Simulation summary

At the r²SCAN+rVV10 shifted to the HSE06 gap level, La2GeS5 [P2_1/c] shows a refractive index at 589 nm (at 27° from a) of 2.56, a refractive index at 589 nm (at 45° from c) of 2.63 and a refractive index at 589 nm (along b) of 2.65.
According to r²SCAN shifted to the HSE06 gap, rhombohedral silver bismuth diselenide has a refractive index at 589 nm (across c) of 6.03 and a refractive index at 589 nm (along c) of 6.06.
At the r²SCAN+rVV10 shifted to the HSE06 gap level, C24H12F8I2N6O2 [P-1] shows a refractive index at 589 nm (at 23° from b) of 1.74, a refractive index at 589 nm (at 37° from a) of 1.97 and a refractive index at 589 nm (at 55° from a) of 2.28.
At the r²SCAN shifted to the HSE06 gap level, CoCaB14 [Imma] shows a refractive index at 589 nm (along a) of 4.38, a refractive index at 589 nm (along b) of 5.11 and a refractive index at 589 nm (along c) of 4.19.
At the r²SCAN+rVV10 shifted to the HSE06 gap level, C17H16ClN3O2 [P-1] shows a refractive index at 589 nm (at 10° from a) of 1.54, a refractive index at 589 nm (at 46° from b) of 2.01 and a refractive index at 589 nm (at 33° from c) of 2.66.
At the r²SCAN+rVV10 shifted to the HSE06 gap level, Sr4SbTe2Br [I4/mmm] shows a refractive index at 589 nm (across c) of 2.77 and a refractive index at 589 nm (along c) of 2.76.
According to r²SCAN+rVV10 shifted to the HSE06 gap, indium(I) fluoride [P6_3/m] has a refractive index at 589 nm (across c) of 2.93 and a refractive index at 589 nm (along c) of 5.22.
At the r²SCAN shifted to the HSE06 gap level, RbAl(SeO3)(SeO4) [R-3m] shows a refractive index at 589 nm (across c) of 1.72 and a refractive index at 589 nm (along c) of 1.64.
At the r²SCAN+U+rVV10 shifted to the HSE06 gap level, RaFeBr4 [I4122] shows a refractive index at 589 nm (across c) of 1.76 and a refractive index at 589 nm (along c) of 1.81.
According to r²SCAN+rVV10 shifted to the HSE06 gap, C12H18N4O [P-1] has a refractive index at 589 nm (at 50° from a) of 1.64, a refractive index at 589 nm (at 24° from c) of 1.67 and a refractive index at 589 nm (at 10° from b) of 1.80.
At the r²SCAN+rVV10 shifted to the HSE06 gap level, C11H16ClNO2 [P-1] shows a refractive index at 589 nm (at 31° from c) of 1.59, a refractive index at 589 nm (at 25° from a) of 1.74 and a refractive index at 589 nm (at 45° from b) of 1.83.
According to r²SCAN shifted to the HSE06 gap, TiHfON2 [I4mm] has a refractive index at 589 nm (across c) of 2.80 and a refractive index at 589 nm (along c) of 2.21.
At the r²SCAN shifted to the HSE06 gap level, Rb3LuAs2O8 [P-3m1] shows a refractive index at 589 nm (across c) of 1.69 and a refractive index at 589 nm (along c) of 1.70.
According to r²SCAN+U shifted to the HSE06 gap, VScCsF6 [Imma] has a refractive index at 589 nm (along a) of 1.53, a refractive index at 589 nm (along b) of 1.50 and a refractive index at 589 nm (along c) of 1.54.
At the r²SCAN+rVV10 shifted to the HSE06 gap level, PmPrTl2S4 [P2/m] shows a refractive index at 589 nm (along b) of 2.76, a refractive index at 589 nm (along a) of 2.76 and a refractive index at 589 nm (perpendicular to the ab plane) of 2.79.
According to r²SCAN shifted to the HSE06 gap, titanium(IV) oxide [Pnma] has a refractive index at 589 nm (along a) of 2.00, a refractive index at 589 nm (along b) of 1.95 and a refractive index at 589 nm (along c) of 1.97. As measured, TiO2 (phase not stated) has a refractive index of 2.9 (single crystal, at 632.8 nm, along c). As measured, TiO2 (rutile, P42/mnm) has a refractive index of 2.616 (at 589.3 nm, in the basal plane, 293 K).
According to r²SCAN shifted to the HSE06 gap, Ca3SiO4Cl2 [P2_1/c] has a refractive index at 589 nm (at 8° from c) of 1.74, a refractive index at 589 nm (along b) of 1.74 and a refractive index at 589 nm (nearly perpendicular to the bc plane) of 1.75.
According to r²SCAN shifted to the HSE06 gap, GeO2 [Pbcn] has a refractive index at 589 nm (along a) of 1.93, a refractive index at 589 nm (along b) of 1.95 and a refractive index at 589 nm (along c) of 1.97. Measurements on GeO2 (P3221) find a refractive index of 1.695 (single crystal, at 589 nm, in the basal plane, polarizing microscope). Measurements on GeO2 (α-quartz type, P3121) find a refractive index of 1.735 (along c).
According to r²SCAN shifted to the HSE06 gap, β-Al2TiO5 [Cmcm] has a refractive index at 589 nm (along a) of 1.89, a refractive index at 589 nm (along b) of 1.96 and a refractive index at 589 nm (along c) of 2.00. When it is measured, the refractive index is 2.025 (at 589 nm, least principal value) and the refractive index is 2.04 (orthorhombic, at 589 nm, greatest principal value).
At the r²SCAN+rVV10 shifted to the HSE06 gap level, C3H2F3N3S [P21/c] shows a refractive index at 589 nm (at 46° from a) of 1.60, a refractive index at 589 nm (along b) of 1.82 and a refractive index at 589 nm (at 18° from c) of 1.83.
At the r²SCAN+U shifted to the HSE06 gap level, UCeCl6 [P-6] shows a refractive index at 589 nm (across c) of 1.89 and a refractive index at 589 nm (along c) of 1.94.
According to r²SCAN+rVV10 shifted to the HSE06 gap, CdHgAt4 [P-4m2] has a refractive index at 589 nm (across c) of 2.75 and a refractive index at 589 nm (along c) of 2.94.
At the r²SCAN+rVV10 shifted to the HSE06 gap level, Cu2K2SeS [Amm2] shows a refractive index at 589 nm (along a) of 2.74, a refractive index at 589 nm (along b) of 1.87 and a refractive index at 589 nm (along c) of 2.19.
At the r²SCAN+rVV10 shifted to the HSE06 gap level, C5H5N9 [P-1] shows a refractive index at 589 nm (at 19° from c) of 1.49, a refractive index at 589 nm (at 34° from a) of 2.01 and a refractive index at 589 nm (at 53° from b) of 2.39.
At the r²SCAN shifted to the HSE06 gap level, strontium metavanadate [C222] shows a refractive index at 589 nm (along a) of 2.12, a refractive index at 589 nm (along b) of 2.01 and a refractive index at 589 nm (along c) of 2.04.
According to r²SCAN shifted to the HSE06 gap, In5Y3S12 [P2_1/m] has a refractive index at 589 nm (at 29° from c) of 2.78, a refractive index at 589 nm (along b) of 2.79 and a refractive index at 589 nm (at 23° from a) of 2.88.
According to r²SCAN shifted to the HSE06 gap, NaLiPdF6 [P42nm] has a refractive index at 589 nm (across c) of 1.65 and a refractive index at 589 nm (along c) of 1.71.
At the r²SCAN+U shifted to the HSE06 gap level, NiLiCs2F6 [C2/m] shows a refractive index at 589 nm (along b) of 1.55, a refractive index at 589 nm (at 41° from a) of 1.56 and a refractive index at 589 nm (at 42° from c) of 1.60.
According to r²SCAN shifted to the HSE06 gap, InCuTlF6 [Imma] has a refractive index at 589 nm (along a) of 1.56, a refractive index at 589 nm (along b) of 1.52 and a refractive index at 589 nm (along c) of 1.52.
At the r²SCAN shifted to the HSE06 gap level, Cs2Th(BO3)2 [R-3m] shows a refractive index at 589 nm (across c) of 1.77 and a refractive index at 589 nm (along c) of 1.68.
According to r²SCAN+U shifted to the HSE06 gap, FePbLi4O6 [C2] has a refractive index at 589 nm (at 50° from b) of 1.84, a refractive index at 589 nm (at 42° from b) of 2.23 and a refractive index at 589 nm (at 34° from a) of 2.54.
At the r²SCAN+rVV10 shifted to the HSE06 gap level, Sn2Sr5P6 [Pbam] shows a refractive index at 589 nm (along a) of 3.34, a refractive index at 589 nm (along b) of 3.41 and a refractive index at 589 nm (along c) of 3.41.